Sn$_2$Pb$_2$Se$_2$TeS (space group No. 8), uniaxial strain ∥ [010]: -0.8% / rSCAN / calculated band gap E$_g$: 0.38 eV
PdCo$_3$GeSi$_3$ (space group No. 146) / DFT-HSE06 / calculated band gap E$_g$: 0.00 eV
YAgSeS (space group P3m1), 3 + 3 superlattice / HISS / calculated band gap E$_g$: 3.07 eV
HfTe (space group No. 62) / HISS / calculated band gap E$_g$: 0.00 eV
Si$_2$GeO$_6$ (space group No. 9) / DFT-HSE06 / calculated band gap E$_g$: 6.84 eV
VCoO$_3$ (space group No. 63) / DFT-HSE06 / calculated band gap E$_g$: 3.59 eV
ZnAgAu$_2$ (space group No. 123), 16 GPa / DFT-HSE06 / calculated band gap E$_g$: 0.00 eV
SnCd$_2$GeP$_4$ (space group No. 82), (100) in-plane biaxial strain of +1.2% / DFT-HSE06 / calculated band gap E$_g$: 1.36 eV
Ba3Sc4O9 (space group R3), on the lattice of Ba3Y4O9 / GW (G0W0 from r2SCAN) / calculated band gap E$_g$: 5.04 eV
MgCd$_6$S$_7$ (space group No. 160) / r2SCAN0 / calculated band gap E$_g$: 3.26 eV
molybdenum (Mo) (space group No. 229), ε = +1% along [110], all other strain components zero / DFT-HSE06 / calculated band gap E$_g$: 0.00 eV; vs expt.: unstrained Mo (Im-3m): band gap = 0 eV (a metal, no gap)
ZrPdGa (space group P-6m2) / r2SCAN+SOC / calculated band gap E$_g$: 0.00 eV
ordered Ga$_{0.4}$Al$_{0.6}$P (space group No. 119), at the lattice parameters of Ga$_2$Al$_3$As$_5$ / PBEsol+D3(BJ) / calculated band gap E$_g$: 1.51 eV
NbMoS$_2$Se$_2$ (space group No. 187), at the lattice parameters of MoVS$_2$Se$_2$ / HSE06+D3(BJ) / calculated band gap E$_g$: 0.00 eV
mercury selenogallate (HgGa$_2$Se$_4$) (space group No. 111) / DFT-r2SCAN / calculated band gap E$_g$: 1.10 eV; vs expt.: HgGa2Se4 (I-4): band gap = 1.95 eV (single crystal, photoelectric measurements)
Ti$_4$N$_3$ (space group No. 65) / DFT-HSE06 / calculated band gap E$_g$: 0.00 eV
NbBaNO$_2$ (space group No. 99) / DFT-HSE06 / calculated band gap E$_g$: 2.91 eV; vs expt.: NbBaNO2 (alloy, Pm-3m): band gap = 1.8 eV (optical absorption edge)
SnInCu (space group No. 216) / WC / calculated band gap E$_g$: 0.00 eV
Be$_2$Si$_2$P$_3$Bi (space group No. 5) / HSEsol / calculated band gap E$_g$: 0.93 eV
SnMgSeTe (space group P63mc) / RS-DDH / calculated band gap E$_g$: 1.31 eV
SnZnRh (space group No. 216), at the lattice parameters of AgZnSn / DFT-HSE06 / calculated band gap E$_g$: 0.00 eV
PbHgSe2 (space group P3m1) / MN12-SX / calculated band gap E$_g$: 0.81 eV
SnZr$_4$C$_2$Se (space group No. 187) / MS1 / calculated band gap E$_g$: 0.00 eV
Pb3SiGe4 (space group Pmm2) / DFT-r2SCAN / calculated band gap E$_g$: 0.00 eV
Sn$_2$Ge$_3$SiN$_8$ (space group No. 160) / r2SCANh / calculated band gap E$_g$: 2.73 eV
ScGeSe$_3$ (space group No. 36), (010) biaxial strain, ε$_∥$ = +1%, ε$_⊥$ = 0 / DFT-HSE06 / calculated band gap E$_g$: 0.00 eV
HfAs$_2$O$_6$F$_2$ (space group No. 164) / r2SCAN+D3(BJ) / calculated band gap E$_g$: 4.64 eV
L12 trititanium aluminide (space group No. 221) / DFT-PBEsol / calculated band gap E$_g$: 0.00 eV; vs expt.: Ti3Al (P63/mmc): band gap = 0 eV (metallic, no gap)
tungsten hafnium molybdenum sulfide W<sub>2</sub>HfMoS<sub>8</sub> (space group P3m1) / TASK / calculated band gap E$_g$: 0.00 eV
MgCdZnO3 (space group P3m1) / PBEsol+U / calculated band gap E$_g$: 0.55 eV
ordered NbW$_{0.5}$Mo$_{0.5}$ (space group No. 99) / DFT-HSE06 / calculated band gap E$_g$: 0.00 eV
Al$_2$BaGe$_2$O$_8$ (space group No. 147) / DFT-PBEsol / calculated band gap E$_g$: 3.97 eV